[DFT (r2SCAN)] tetragonal Al4CN2O in #121, at 12 GPa: lattice parameter a = 4.301 Å, c-axis lattice parameter = 8.804 Å, ρ = 3.344 g/cc, average nearest-neighbor distance ⟨d_NN⟩ = 1.871 Å, shortest center-to-vertex distance in the O coordination polyhedron = 1.913 Å, longest O–neighbour distance in the first coordination sphere = 1.913 Å
[DFT (PBEsol)] tetragonal ScRuZn2 in #139, constrained to the YRuZn2 lattice: 300 K lattice-scattering resistivity in the basal plane = 16.99 μΩ·cm, phonon-induced electrical resistivity in the c direction at 300 K = 31.54 μΩ·cm, λ = 0.374, electronic MFP λ_e (T = 300 K) = 6.629 nm
[DFT (r2SCAN)] orthorhombic Rb2TlSbO4 in #44: ρ = 5.232 g/cc, average nearest-neighbor distance ⟨d_NN⟩ = 2.155 Å, lattice parameter a = 6.209 Å, b-axis length = 8.709 Å, c-axis lattice parameter = 6.586 Å, ⟨d_NN⟩ (Sb site, 4-fold coordination) = 1.883 Å
[SCAN+rVV10] rhombohedral SrCaNCl in #166: volume per atom = 20.6 Å^3/atom
[DFT-LDA] cubic Hf3TaO in #221, uniaxial [110] strain of +4.5%: frequency of the lowest Γ-point optical mode (negative values denote imaginary frequencies) = 103.0 1/cm
[DFT (PBEsol)] tetragonal HfZr3P2 in #107, constrained to the HfTi3P2 lattice: ρ × λ parallel to the c axis = 12.88 10⁻¹⁶ Ω m²
[hybrid DFT (HSE06)] 8H-ZnS in P63mc: calculated direct gap E_g,dir = 3.308 eV [experimental value: band gap 3.83 eV (8H)]
[PET-OMat-S (machine-learned potential)] hexagonal Ni6InSb in #187: volume per atom = 12.9 Å^3/atom
[DFT (PBEsol)] tetragonal Pb6CdSe7 in #139: elastic stiffness constant C13 = 14.60 GPa, elastic stiffness constant C33 = 132.8 GPa, elastic stiffness constant C44 = 15.19 GPa, ν_H = 0.276, aggregate compressional wave velocity V_P = 3.318 km/s, v_t (polycrystal) = 1.845 km/s
[PBEsol+DMFT] KRhSe2 in P-3m1: long-time d-shell moment in the paramagnet (maximum over sites) = 0.024 Bohr magnetons, largest unscreened (instantaneous) d-shell local moment = 1.165 Bohr magnetons
[hybrid DFT (HSE06)] NbCo2Pt in Fm-3m (remark: without LO-TO splitting): top zone-centre optical mode = 234 1/cm
[r²SCAN+D4] trigonal Cd3ZnS3Te in #156, -3% biaxial strain parallel to (0001): calculated VBM–CBM gap = 0.00 eV
[HISS] beta-Cu2HgI4 in #121: calculated VBM–CBM gap = 2.43 eV [experimental value: Cu2HgI4 (I-42m): band gap 1.96 eV (film, optical measurement)]
[PET-OMat-S (machine-learned potential)] delafossite CuInO2: frequency of the lowest Γ-point optical mode (negative values denote imaginary frequencies) = 126.6 1/cm
[DFT (PBEsol)] hexagonal Sc3AlN in #194 (remark: without LO-TO splitting): top zone-centre optical mode = 704 1/cm
[vdW-DF2] Sc4HfTaCo6 in I4/mmm: magnetization M = 0.25 Bohr magnetons per atom
[PET-OMat-S (machine-learned potential)] cubic Ir3Rh in #221 (remark: without LO-TO splitting): top zone-centre optical mode = 199 1/cm
[PET-MAD-S 1.6 (machine-learned potential)] tetragonal PbCdSe2 in #129: ΔH_f = -0.65 eV atom⁻¹
[MACE-MPA-0 (machine-learned potential)] tetragonal MnCo5Ni2 in #139: ΔH_f = 0.00 eV atom⁻¹
[DFT (PBEsol)] tetragonal Na2LiPO4 in #121: calculated direct gap E_g,dir = 4.544 eV
[DFT (PBEsol)] hexagonal CaAuAs in #187, uniaxial [1-100] strain of +4.5%: volume per atom = 22.5 Å^3/atom
[DFT (r2SCAN)] orthorhombic Pt3Pd3Ge2Si in #38: mean density of states in a window of roughly ±0.2 eV centred on E_F = 0.246 states/eV per atom
[HSEsol] monoclinic K3In2I5 in #12, constrained to the Tl3In2I5 lattice: calculated VBM–CBM gap = 3.02 eV
[EAM (force field)] triclinic TiW4 in #2: volume per atom = 16.2 Å^3/atom